Simulation summary

Formula & Space group & Theory & Remark & Result & lab value \\
\hline
hexagonal Ba$_3$TaSe$_5$ & #193 & DFT-r2SCAN & - & largest atomic moment 0.71 μB; magnetisation 0.04 T; size of the spin polarisation at Fermi level 18 %; lead of parallel spins over the best other order 8 meV per magnetic atom & - \\
monoclinic K$_4$IrO$_4$ & #12 & DFT-r2SCAN & - & largest atomic moment 1.17 μB; magnetisation 0.00 T; lead of parallel spins over the best other order -1 meV per magnetic atom & - \\
orthorhombic Gd$_2$NiZn$_3$ & #26 & DFT-PBE & - & largest atomic moment 6.98 μB; magnetisation 0.00 T; size of the spin polarisation at Fermi level 0.0 %; lead of parallel spins over the best other order -3 meV per magnetic atom & - \\
orthorhombic BiCrO$_3$ & #62 & r²SCAN+U & - & largest atomic moment 2.41 μB; magnetisation 0.00 T; lead of parallel spins over the best other order -30 meV per magnetic atom & BiCrO3 (C2/c): saturation moment per atom 0.01 μB (in a saturating field, approximate weak net moment of antiferromagnet, below 120 K); BiCrO3 (C2/c): ordered moment 2.55 μB (for Cr, by neutron diffraction) \\
orthorhombic MnFeAs & #62 & DFT-PBE & - & largest atomic moment 3.08 μB; magnetisation 1.13 T; size of the spin polarisation at Fermi level 8 %; lead of parallel spins over the best other order 22 meV per magnetic atom & MnFeAs (Cu2Sb type, P4/nmm): ordered moment 3.6 μB (for Mn, M(II) site, mainly Mn) \\
rhombohedral FeAu$_3$Cl$_6$ & #148 & r²SCAN+U+rVV10 & - & largest atomic moment 4.02 μB; magnetisation 0.00 T; lead of parallel spins over the best other order -4.9 meV per magnetic atom & - \\
trigonal ZrVSe$_2$ & #164 & DFT-r2SCAN & - & largest atomic moment 2.33 μB; magnetisation 0.00 T; size of the spin polarisation at Fermi level 0.0 %; lead of parallel spins over the best other order -80.3 meV per magnetic atom & - \\
tetragonal Rb$_2$FeF$_6$ & #139 & r²SCAN+U & the magnetic order is undecided & largest atomic moment 3.29 μB; magnetisation 0.30 T; lead of parallel spins over the best other order 0.0 meV per magnetic atom & - \\
rhombohedral NiPdO$_2$ & #166 & DFT-r2SCAN & - & largest atomic moment 1.46 μB; magnetisation 0.00 T & - \\
monoclinic AuSc$_2$F$_8$ & #12 & r²SCAN+rVV10 & - & largest atomic moment 0.59 μB; magnetisation 0.00 T; lead of parallel spins over the best other order -3.7 meV per magnetic atom & - \\
Na3Fe2S4 & I222 & DFT-r2SCAN & - & largest atomic moment 3.42 μB; magnetisation 0.00 T; lead of parallel spins over the best other order -197 meV per magnetic atom & - \\
monoclinic LiNiO$_2$ & #15 & DFT-HSE06 & - & largest atomic moment 0.85 μB; magnetisation 0.35 T; lead of parallel spins over the best other order -1 meV per magnetic atom & - \\
La2NiAlO6 & C2/m & r²SCAN+U & - & largest atomic moment 1.03 μB; magnetisation 0.10 T & - \\
monoclinic MnVF$_8$ & #12 & r²SCAN+U+rVV10 & - & largest atomic moment 3.16 μB; magnetisation 0.00 T; lead of parallel spins over the best other order -4 meV per magnetic atom & - \\
cubic Ni$_3$Zn & #221 & DFT-r2SCAN & - & largest atomic moment 0.54 μB; magnetisation 0.39 T; size of the spin polarisation at Fermi level 57 %; lead of parallel spins over the best other order 49 meV per magnetic atom & - \\
orthorhombic Li$_2$LaAs & #63 & DFT-r2SCAN & - & largest atomic moment 0.05 μB; magnetisation 0.05 T; size of the spin polarisation at Fermi level 12 % & - \\
orthorhombic KEu$_2$Mg$_4$Ge$_4$ & #71 & DFT-r2SCAN & - & largest atomic moment 6.81 μB; magnetisation 0.00 T; size of the spin polarisation at Fermi level 0.0 %; lead of parallel spins over the best other order -3 meV per magnetic atom & - \\
hexagonal Li$_3$Eu$_3$SbAs$_2$ & #189 & DFT-PBE & - & largest atomic moment 6.81 μB; magnetisation 1.16 T; size of the spin polarisation at Fermi level 100 %; lead of parallel spins over the best other order 17 meV per magnetic atom & - \\
tetragonal Fe$_4$BeB & #124 & DFT-r2SCAN & - & largest atomic moment 2.56 μB; magnetisation 1.93 T; size of the spin polarisation at Fermi level 28 %; lead of parallel spins over the best other order 186 meV per magnetic atom & - \\
Ba3CrTe4Br & I4/mcm & DFT-PBE & - & largest atomic moment 2.82 μB; magnetisation 0.00 T; lead of parallel spins over the best other order -3 meV per magnetic atom & - \\
KFeO2 & P6322 & r²SCAN+U & - & largest atomic moment 3.63 μB; magnetisation 0.00 T; lead of parallel spins over the best other order -388.4 meV per magnetic atom & KFeO2 (Pbca): ordered moment 3.91 μB (for Fe, neutron powder diffraction) \\
rhombohedral Ni$_2$MnTeO$_6$ & #146 & r²SCAN+U & - & largest atomic moment 4.16 μB; magnetisation 0.54 T; lead of parallel spins over the best other order -13.2 meV per magnetic atom & - \\
MnFe2As & Cmcm & DFT-r2SCAN & - & largest atomic moment 3.83 μB; lead of parallel spins over the best other order -38.4 meV per magnetic atom & - \\
orthorhombic FeVO$_4$ & #20 & r²SCAN+U & - & largest atomic moment 3.78 μB; magnetisation 0.00 T; lead of parallel spins over the best other order -20 meV per magnetic atom & FeVO4 (P-1): ordered moment 4.51 μB (for Fe, the largest of three sites, along the ellipse's major axis, at 2 K, by neutron diffraction) \\